Calculated properties

Compound & Space group & experimental value & Method & Calculated band gap [eV] \\
\hline
K2NiAs2 & Cmcm & - & HSE06 hybrid DFT & 1.41 \\
ZrSiS4 & P-1 & - & HSE06 hybrid DFT & 2.72 \\
Ruddlesden-Popper SrLa$_2$Al$_2$O$_7$ & - & - & r2SCAN meta-GGA & 3.32 \\
spinel sodium molybdate & - & optical gap = 4.57 eV (absorption edge from [F(R)hv]^2 plot, UV-Vis diffuse reflectance) & evGW0 & 7.83 \\
PbBr3 & P21/c & - & HSE06 hybrid DFT & 2.64 \\
silver orthoborate (Ag$_3$BO$_3$) & R32 & - & HSE06 hybrid DFT & 0.00 \\
Rb3PS4 & Pnma & - & r2SCAN+rVV10 & 3.37 \\
Ba11Te9F4 & R-3m & - & HSE06 hybrid DFT & 2.31 \\
MgIBr & P-3m1 & - & DD-RSH-CAM with spin-orbit coupling & 5.06 \\
TlCu$_4$Ga$_3$Cl$_{16}$ & C222 & - & PBE0 & 3.06 \\
U$_2$SiAs & C2/m & - & r2SCAN meta-GGA & 0.00 \\
SrBiO$_2$I & Cmmm & - & DD-r2SCANH with spin-orbit coupling & 4.12 \\
Li$_2$WS$_4$ & I-42m & - & HSE06 hybrid DFT & 2.60 \\
Pt2BiSb & P-6m2 & - & r2SCAN meta-GGA & 0.00 \\
Ni$_2$AlSi$_3$ & Pn-3m & - & r2SCAN meta-GGA & 0.00 \\
Sr$_2$CaTeO$_6$ & C2/m & Sr2CaTeO6 (monoclinic double perovskite, P21/c): band gap = 3.75 eV (ceramic, UV-vis diffuse reflectance) & HSE06 hybrid DFT & 5.35 \\